Simulation summary

Q: What does GFN1-xTB (tight binding) give for SiGe (C2/c)?
A: The mean atomic volume is 23.1 Å³/atom.

Task: estimate the GW (G₀W₀@PBE) result for LiOH (Cmcm).
Answer: calculated band gap Eg 6.71 eV

Task: estimate the revPBE result for Nb3W3PtAl (R3).
Answer: D(E) averaged from about 0.2 eV below to about 0.2 eV above EF 1.246 states/eV per atom

Task: estimate the DFT-PBEsol result for Ti2CN (Pmmn) (+0.8% uniaxial strain along [100]).
Answer: lattice parameter a 3.028 Å, cell parameter along the b axis 4.239 Å, c-axis lattice parameter 6.010 Å, D_calc 5.242 g/cm^3, mean nearest-neighbour (NN) spacing 2.115 Å and shortest N–X distance (X in the first shell) 2.120 Å

Q: What does AM05 give for rutile VO₂?
A: The D(E) averaged from about 0.2 eV below to about 0.2 eV above EF is 0.526 states/eV per atom, the spin polarisation in the vicinity of the Fermi level is 78.46 % and the largest on-site spin moment is 1.006 μB.

When unstrained Ta2O5 (Pmmm) is measured, the volume is 12.73 Å³/atom (diffraction).
Q: What does DFT (r2SCAN) give for the tantalum oxide Ta₂O₅ (Pmm2) (+0.5% axial strain in the [001] direction)?
A: The mean atomic volume is 12.5 Å³/atom.

Task: estimate the PET-OMAD-S+D3(BJ) (machine-learned potential) result for ScSbSe₂Te (R3m).
Answer: Hill shear modulus 29.22 GPa, polycrystalline Young's modulus (Hill) 71.66 GPa, elastic constant C11 89.00 GPa, elastic constant C12 24.56 GPa, elastic constant C13 25.55 GPa and elastic constant C33 66.29 GPa

Q: What does DFT-PBE give for the lithium strontium hafnium germanide Li₂SrHfGe₂ (P-62m) (remark: without LO-TO splitting)?
A: The maximum zone-center phonon frequency (no LO-TO splitting) is 423 cm^-1.